{"formula": "C49 zirconium disilicide", "xc": "r2SCAN+rVV10", "elastic constant C33 [GPa]": 302, "elastic constant C44 [GPa]": 112, "elastic constant C66 [GPa]": 117}
{"formula": "rutile tin(IV) oxide", "xc": "HSEsol", "lattice parameter along the a axis [Å]": 4.719, "lattice constant c [Å]": 3.172, "experiment": "a = 4.72, c = 3.18 Å (powder, room-temperature XRD)"}
{"formula": "chalcopyrite silver indium disulfide", "xc": "PBE+D3", "lattice parameter along the a axis [Å]": 5.853, "lattice constant c [Å]": 11.336, "experiment": "a = 5.876, c = 11.198 Å (diffraction)"}
{"formula": "indium monoantimonide-I", "xc": "BLYP", "TO phonon wavenumber at the Brillouin zone centre [cm-1]": 152, "experiment": "zone-centre TO phonon 179 cm⁻¹ (cubic)"}
{"formula": "monoclinic Cs2Hg3I8", "sg": "Cm", "xc": "r2SCANh", "cell volume per atom [Å^3/atom]": 48.2, "experiment": "volume 45.23 Å³/atom (294 K, diffraction)"}
{"formula": "rock-salt YbSe", "sg": "Fm-3m", "xc": "HSEsol", "shear modulus (isotropic average) [GPa]": 39.5, "isotropic Young's modulus [GPa]": 95.0, "effective isotropic Poisson ratio": 0.203, "elastic constant C11 [GPa]": 133, "elastic constant C12 [GPa]": 13.3, "elastic constant C13 [GPa]": 13.3}
{"formula": "grossular (Ca3Al2Si3O12)", "xc": "r2SCAN+rVV10", "total (electronic + ionic) dielectric constant": 8.4, "experiment": "static permittivity 7.6 (grossularite garnet)"}
{"formula": "Nb4AlC3 MAX phase", "xc": "B3LYP", "bulk elastic modulus [GPa]": 218}
{"formula": "V6O13", "sg": "C2/m", "xc": "PBE+U", "elastic constant C33 [GPa]": 216, "elastic constant C44 [GPa]": 55.9, "elastic constant C66 [GPa]": 48.5}
{"formula": "karrooite (magnesium dititanate)", "xc": "HSE06+D3", "elastic constant C33 [GPa]": 288, "elastic constant C44 [GPa]": 88.7, "elastic constant C66 [GPa]": 56.2}
{"formula": "rhombohedral RbTi2(PO4)3", "sg": "R-3c", "xc": "HSEsol", "bulk elastic modulus [GPa]": 137, "experiment": "bulk modulus 104 GPa (R-3c, single crystal, high-pressure single-crystal XRD)"}
{"formula": "tetragonal Na2Ti2Sb2O", "sg": "I4/mmm", "xc": "PBE", "site-resolved spin magnetic moment of Ti [μB]": 0.29}